Simulation summary

As measured, unstrained Fe3Si (Fm-3m) has a volume of 11.24 Å³/atom (diffraction). Within HSE06, D03 triiron silicide (uniaxial strain ∥ [001]: -2.4%) is found to have a V/N of 12 Å³ per atom.

Within PBEsol, ZnIrNb [Cmcm] is found to have a lattice constant a of 4.227 Å, a cell length b of 8.645 Å, a unit cell dimension c of 5.079 Å, a ρ_calc of 12.54 g/cc and a mean nearest-neighbour distance of 2.593 Å.

Within PBEsol, InNaTe2 [P-4m2] (remark: without LO-TO splitting) is found to have a highest-frequency Γ mode without LO–TO splitting of 183 1/cm.

Within AM05, CuCa [Pm-3m] is found to have a DOS within ~0.2 eV of E_F of 0.749 states/eV per atom, a mean carrier speed at the Fermi energy of 6.033 10⁵ m/s, a direction-averaged ω_p of 6.380 eV and an orientationally averaged ρλ figure of merit of 8.722 10⁻¹⁶ Ω m².

Within PBEsol, Al3InSnO8 [Cm] is found to have a static k value of 10.

Within RPA@r2SCAN, ScSO [Cm] (remark: doubtful: the cell and its end members may not have kept one structure) is found to have an alloy formation enthalpy from the C2/m parent compounds ScO2 and ScS2 of 113.3 meV per atom.

Co2ZrP2 [I4/mmm] was studied in SOGGA, where its DOS within ~0.2 eV of E_F equals 0.485 states/eV per atom, its spin polarization near the Fermi level equals 4.27 % and its maximum spin magnetic moment on a single atom equals 0.468 μ_B.

GaAu2Ti [Fm-3m] was studied in r2SCAN, where its mean carrier speed at the Fermi energy equals 4.736 10⁵ m/s.

AlGaInSc [Pmmm] was studied in revTPSS (remark: doubtful: it includes the strain energy of another functional's geometry), where its E_form equals -0.4 eV atom⁻¹.

Ca2CdRbCsO4 [Cm] was studied in PBEsol (remark: without LO-TO splitting), where its highest-frequency Γ mode without LO–TO splitting equals 429 1/cm.

Cs2TiBr5I [I4mm] (+1% biaxial strain in the (110) plane, other dimensions held) was studied in PBEsol, where its lowest Γ-point phonon frequency excluding acoustic modes (imaginary reported as negative) equals 26.24 1/cm.

Within PBEsol, Ag2HgSnSTe3 [Cm] (at 6 GPa) is found to have a V/N of 26 Å³ per atom.

Within MACE-MPA-0 (machine-learned potential), NiTiSi2 [Pmn21] is found to have a V/N of 13 Å³ per atom.

Within SevenNet-l3i5 (machine-learned potential), Rh4Fe3Ge [P4/mmm] (under 8 GPa) (remark: doubtful: it relaxed to a cell whose proportions differ from the given one's by over 8%; without LO-TO splitting) is found to have a highest-frequency Γ mode without LO–TO splitting of 332 1/cm.

Within HSE06, AlIn4Sb5 [I-4m2] is found to have a calculated direct gap E_g,dir of 0.612 eV.

AgCd5Pd2 [Cmmm] was studied in PET-OMat-S (machine-learned potential) (remark: doubtful: it relaxed to a cell whose proportions differ from the given one's by over 8%), where its E_form equals -0.2 eV atom⁻¹.

Within PBEsol, LuNbO4 [Pban] is found to have a V/N of 12 Å³ per atom.

TaIrNi [P63/mmc] was studied in PET-OMat-S (machine-learned potential), where its bulk modulus B_0 equals 263 GPa.

Within SevenNet-l3i5 (machine-learned potential), Al9Y2Sr [R-3m] is found to have a C44 of 19.53 GPa, a Poisson's ratio (Voigt–Reuss–Hill average) of 0.369, a polycrystalline longitudinal elastic wave velocity v_l of 5.126 km s⁻¹, a v_t (polycrystal) of 2.338 km s⁻¹ and a Debye temperature from elastic constants of 286.3 K.

Bi3Cs3Se5S [Cm] was studied in r2SCAN, where its average nearest-neighbor distance around Se (CN = 3) equals 2.981 Å and its average nearest-neighbor distance around S (CN = 3) equals 2.877 Å.

In3Al3P4As2 [P3m1] was studied in PET-OMAD-S (machine-learned potential) (remark: without LO-TO splitting), where its highest-frequency Γ mode without LO–TO splitting equals 435 1/cm.

Y2SiTe [I41/amd] was studied in MACE-MPA-0 (machine-learned potential), where its E_form equals -1.1 eV atom⁻¹.

Within HSE06, Hf2ZnN [P63/mmc] (at 6 GPa) is found to have a lowest Γ-point phonon frequency excluding acoustic modes (imaginary reported as negative) of 50.37 1/cm.

As measured, unstrained BaO (Fm-3m) has a highest zone-centre phonon of 146 cm⁻¹ (infrared TO mode). Within rigid-ion Morse (force field), B8 barium oxide (uniaxial strain ∥ [1-100]: +2.4%, transverse dimensions constant) (remark: without LO-TO splitting) is found to have a highest-frequency Γ mode without LO–TO splitting of 453 1/cm.

AgSrAsO4 [Cmcm] was studied in r2SCAN+D3(BJ)-ATM, where its m_h* (harmonic average over directions) equals 1.464 m₀.

Sn2PtNi [P-3m1] was studied in LDA, where its E_form equals -0.5 eV atom⁻¹.

Within SG4, Hf2PbCaO6 [Imm2] is found to have a V/N of 13 Å³ per atom.

Cu2Rb2SeTe [P-6m2] was studied in PET-MAD-S 1.6 (machine-learned potential), where its C44 equals 16.31 GPa, its Poisson's ratio (Voigt–Reuss–Hill average) equals 0.242, its polycrystalline longitudinal elastic wave velocity v_l equals 3.581 km s⁻¹, its v_t (polycrystal) equals 2.090 km s⁻¹ and its Debye temperature from elastic constants equals 225.8 K.

Within PBEsol, BiTeF [R-3m] is found to have a V/N of 26 Å³ per atom.

Hg2PbMgS4 [I-42m] was studied in LDA, where its m_h* (harmonic average over directions) equals 0.768 m₀.

Within HSE06, NiZr3O [Cmcm] (+1.5% (010) biaxial strain) (remark: without LO-TO splitting) is found to have a highest-frequency Γ mode without LO–TO splitting of 419 1/cm.

Within r2SCAN, MoLuO4Cl [P-1] (under biaxial strain of +2% in the (001) plane, other dimensions fixed) is found to have a static k value of 10.